## PdBi2 in C2/m
PBEsol+DMFT results
calculated band gap: 0.0 eV
lab value: PdBi2 (I4/mmm): band gap 0 eV (a metal, no gap)

## calcium selenate in I-4
r²SCAN results
volume per atom: 26 Å³ per atom

## GaMgIr2 in Fm-3m
HSEsol results
calculated band gap: 0.0 eV

## Cs2SrPbCl6 in Fm-3m
PET-MAD-S 1.6+D3(BJ) (machine-learned potential) results
lowest zone-center optical phonon frequency (negative if imaginary): -81.29 cm-1